NaAlMo2O8 (C2/c): calculated and measured properties

Band gap
- calculated, r2SCAN: 4.24 eV
- calculated, r²SCAN+rVV10: 4.23 eV
- calculated, HSE06: 5.32 eV
- experiment: 4.5 eV (optical gap, monoclinic, ceramic, diffuse reflectance)

Density
- calculated, r2SCAN: 3.66 g/cm³
- calculated, r²SCAN+rVV10: 3.77 g/cm³
- experiment: 3.638 g/cm³ (monoclinic, theoretical density from crystal structure)

Volume
- calculated, r2SCAN: 13.99 Å³/atom
- calculated, r²SCAN+rVV10: 13.56 Å³/atom
- calculated, the RPA on the volume (on PBEsol's orbitals): 14.21 Å³/atom
- experiment: 14.07 Å³/atom (diffraction)